Simulation summary

TPSSh gives CaSb in P63/mmc (+1.5% biaxial strain in the (0001) plane) an average in-plane stress (σxx + σyy)/2 (tensile > 0) of 1.205 GPa. HSE06 predicts that Ba₂Pt₂Pd₂Sb₃ in #119 has a DOS within ~0.2 eV of EF of 0.342 states/eV per atom. PBEsol predicts that AgGaO₂ in #156 has a cell volume per atom of 11.5 Å³/atom. Experimentally, AgGaO2 (Pna21) has a volume of 13.59 Å³/atom (293 K, diffraction). r2SCAN+SOC gives Ti₃Al in #223 (on the lattice of V3Al) a DOS within ~0.2 eV of EF of 1.103 states/eV per atom. MACE-MPA-0 (machine-learned potential) predicts that V₃Cr₄ in #148 (remark: without LO-TO splitting) has a highest-frequency Γ mode without LO–TO splitting of 323 cm-1. PET-MAD-S 1.6 (machine-learned potential) gives AlIn₅P₆ in #157 a stiffness matrix element C44 of 27.26 GPa, a νH of 0.290, a HV (empirical estimate) of 4.964 GPa, a longitudinal sound velocity vl (polycrystalline) of 5.024 km/s, a vt (polycrystal) of 2.734 km/s and a Debye characteristic temperature from elastic data of 311.5 K. BEEF-vdW predicts that TiSSe in #8 has a DOS within ~0.2 eV of EF of 0.505 states/eV per atom. HSE06 gives Sc2BiS in R-3m a stiffness matrix element C13 of 62.36 GPa, a stiffness matrix element C33 of 143.3 GPa, a stiffness matrix element C44 of 63.70 GPa, a νH of 0.252, a longitudinal sound velocity vl (polycrystalline) of 4.821 km/s and a vt (polycrystal) of 2.774 km/s.